First-principles data

formula, symmetry, system, functional, volume [Å³/atom], measured
WRu5Si4, No. 123, -, HSE06, 12.6, -
ordered CdBeS1.5Se0.5, No. 38, at 2.5 GPa, r2SCAN, 19.4, -
Al4AsSb3, P3m1, +3% uniaxial strain along [0001], r2SCAN, 28.4, -
BaAl2Sn2, No. 139, -, TM, 26.5, -
LaZrNi2, No. 38, -, MACE-MPA-0 (machine-learned potential), 19.7, -
CMo2, No. 164, +1.5% biaxial strain in the (10-10) plane, r2SCAN+rVV10, 12.6, -
Pt7Ni2, No. 162, at 2.5 GPa, HSEsol, 14.1, -
AgAlSTe, No. 24, -, PET-OMAD-S (machine-learned potential), 24.9, -
BaHfBi2, No. 166, -2% biaxial strain in the (0001) plane, HSE06, 33.3, -
BaNiO3, Pm-3m, -, PBEsol, 11.7, BaNiO3 (P63mc): volume 13.20 Å³/atom (diffraction)
Ga, No. 63, at 9 GPa, HSE06, 16.5, "Ga (Cmcm) at ambient pressure: volume 18.68 Å³/atom (257 K, diffraction)"
Ba2BiTaO6, C2/m, -, PET-OMat-S (machine-learned potential), 16.2, -
Cd4SSe3, R3m, +2% biaxial strain in the (0001) plane, LDA, 27.3, -
SrLaAgSn, No. 216, -, r2SCAN, 30.3, -
CuAgBr2, P-4m2, -, PBEsol, 25.1, -
ordered Cs0.5Rb0.5AsF4, No. 5, -, SevenNet-l3i5+D3(BJ) (machine-learned potential), 20.2, -